{"formula": "W₂BaK₂O₈", "sg": "R3̄m, no. 166", "xc": "HSE06, on the structure from r²SCAN, of the electrons alone, at long wavelengths", "HSE06 refractive index": 1.667, "Δn (HSE06)": 0.036}
{"formula": "RbIO₃", "sg": "Cc, no. 9", "xc": "r²SCAN", "net magnetic moment μ [μ_B/atom]": 0.00}
{"formula": "Pb₃CoZr₅", "sg": "P6₃/mcm, no. 193", "xc": "a learned potential, at 300 K with vibrations, on a structure that the potential relaxed and DFT didn't", "V(300 K) from an ML potential including phonons [Å3/atom]": 21.38}
{"formula": "hexagonal LuSi₂", "xc": "r²SCAN+rVV10", "net magnetic moment μ [μ_B/atom]": 0.00}
{"formula": "Cs2KAl3F12", "sg": "R-3m", "xc": "r²SCAN", "density [g/cm³]": 3.77, "ΔE vs. competing phases [meV/atom]": -13, "E_coh per atom [eV atom⁻¹]": 4.97}
{"formula": "Ba₂LiGe₃", "sg": "P6/mmm, no. 191", "xc": "r²SCAN", "atomic volume [Å3/atom]": 28.0}
{"formula": "VO₂F", "sg": "Pnma, no. 62", "xc": "derived from perturbation theory for the dielectric response (r²SCAN)", "refractive index for light polarised along the slowest principal axis": 2.27, "largest principal Born effective charge of V [e]": 6.34}
{"formula": "Ir₃LuB₂", "sg": "P6/mmm, no. 191", "xc": "r²SCAN, from the optical spectrum", "free-carrier plasma frequency ω_p [eV]": 4.43}
{"formula": "AgLiBr₂", "sg": "I4̄2d, no. 122", "xc": "r²SCAN+rVV10", "electron band mass [m0]": 0.37}
{"formula": "Al₂CdPt₃", "sg": "P6/mmm, no. 191", "xc": "r²SCAN", "atomic volume [Å3/atom]": 17.9}
{"formula": "In₂LaCa", "sg": "I4/mmm, no. 139", "xc": "GGA-PBE", "density [g/cm³]": 5.66, "ΔE vs. competing phases [meV/atom]": -11, "E_coh per atom [eV atom⁻¹]": 3.20, "total DOS at the Fermi energy [per eV per atom]": 0.68}
{"formula": "Li2SeO4", "sg": "R-3", "measured": "volume 12.41 Å³/atom (diffraction)", "xc": "r²SCAN", "atomic volume [Å3/atom]": 12.5}
{"formula": "SnAgLa₃S₇", "sg": "P6₃, no. 173", "xc": "r²SCAN, of the electrons alone, at long wavelengths", "refraction index": 2.612, "refractive index anisotropy (Δn)": 0.011}
{"formula": "In₂Sc₃Se₄", "sg": "P3̄m1, no. 164", "xc": "r²SCAN+rVV10", "atomic volume [Å3/atom]": 23.6}
{"formula": "ZrSrAs", "sg": "I4/mmm, no. 139", "xc": "r²SCAN+rVV10", "formation energy [eV atom⁻¹]": -0.97}
{"formula": "TaRh2B2", "sg": "P31", "case": "pair: Rh Ta", "xc": "a learned potential, in random cells that it relaxed and DFT didn't", "ordering energy from a machine-learned potential [meV/atom]": 207}
{"formula": "La2IrI", "sg": "P63/mmc", "xc": "r²SCAN+rVV10", "density [g/cm³]": 7.87, "ΔE vs. competing phases [meV/atom]": -96, "E_coh per atom [eV atom⁻¹]": 5.61, "total DOS at the Fermi energy [per eV per atom]": 0.33}
{"formula": "NaAg2BiF6", "sg": "Fm-3m", "xc": "r²SCAN+rVV10", "formation energy [eV atom⁻¹]": -1.90}
{"formula": "Au₂Ti₄C₂N", "sg": "P3̄m1, no. 164", "xc": "r²SCAN", "atomic volume [Å3/atom]": 12.5}
{"formula": "PtAuSn2", "sg": "P-3m1", "xc": "r²SCAN", "density [g/cm³]": 12.16, "ΔE vs. competing phases [meV/atom]": 12, "E_coh per atom [eV atom⁻¹]": 4.26, "total DOS at the Fermi energy [per eV per atom]": 0.45}
{"formula": "AuCsP", "sg": "Cmce, no. 64", "xc": "r²SCAN, of the electrons alone, at long wavelengths", "refractive index anisotropy (Δn)": 0.661, "refraction index": 2.585}
{"formula": "Zn₅Bi₂S₈", "sg": "P4̄m2, no. 115", "xc": "r²SCAN+rVV10", "atomic volume [Å3/atom]": 22.0}
{"formula": "YAs₂O₄Cl", "sg": "Amm2, no. 38", "xc": "r²SCAN+rVV10", "atomic volume [Å3/atom]": 15.6}
{"formula": "SnNa₂O₂", "sg": "P2₁2₁2₁, no. 19", "xc": "r²SCAN+rVV10", "formation energy [eV atom⁻¹]": -1.59}
{"formula": "PdK₂H₄", "sg": "I4/mmm, no. 139", "xc": "HSE", "computed E_g (direct) [eV]": 3.91}
{"formula": "ZnSe₂C₂N₂", "sg": "I4̄, no. 82", "xc": "r²SCAN", "formation energy [eV atom⁻¹]": 0.11}
{"formula": "PbO", "sg": "P2₁3, no. 198", "measured": "PbO (P4/nmm): smallest direct gap 2.84 eV (300 K, optical absorption); PbO (α, P4/nmm): band gap 1.96 eV (direct)", "xc": "HSE", "computed E_g (direct) [eV]": 3.13, "computed E_g (with SOC) [eV]": 2.87}
{"formula": "ZrYS", "sg": "P4/nmm, no. 129", "xc": "r²SCAN", "density [g/cm³]": 5.19, "E_coh per atom [eV atom⁻¹]": 5.71, "total DOS at the Fermi energy [per eV per atom]": 0.71}
{"formula": "zinc-blende BP", "sg": "F4̄3m, no. 216", "measured": "highest zone-centre phonon 794 cm⁻¹ (zinc blende, 300 K, Raman scattering)", "xc": "r²SCAN", "remark": "without LO-TO splitting", "highest Γ-point phonon frequency [1/cm]": 819}
{"formula": "In₂HSe₃I", "sg": "Cm, no. 8", "xc": "r²SCAN+rVV10", "formation energy [eV atom⁻¹]": -0.47}
{"formula": "ScH2", "sg": "Pnma", "measured": "ScH2 (Fm-3m): volume 9.12 Å³/atom (diffraction)", "xc": "r²SCAN", "atomic volume [Å3/atom]": 8.8}
{"formula": "elpasolite ScNaRb₂F₆", "xc": "r²SCAN+rVV10", "formation energy [eV atom⁻¹]": -3.63}